formula, symmetry, experiment, method, result
Bi2Te3, R-3c, Bi2Te3 (R-3m): volume = 33.87 Å³/atom (diffraction), DFT-r2SCAN, volume 38.5 Å³ per atom
trigonal ordered HgPb2Se0.5Te2.5, P3m1, -, HSEsol, calculated band gap 0.51 eV